First-principles data

## NiSb2O4 in P42/mbc, No. 135
HSE results
V/N: 15.2 A^3/atom
experimental value: volume 14.79 Å³/atom (diffraction)

## SrSnTeO6 in P312
r²SCAN results
V/N: 14.6 A^3/atom

## Ba4BiInO8 in Cmmm, No. 65
GGA-PBEsol results
V/N: 17.0 A^3/atom

## In2S3 (indium sulphide) in R-3m, No. 166
r2SCAN+rVV10 results
V/N: 22.4 A^3/atom
experimental value: In2S3 (R-3c): volume 21.83 Å³/atom (diffraction)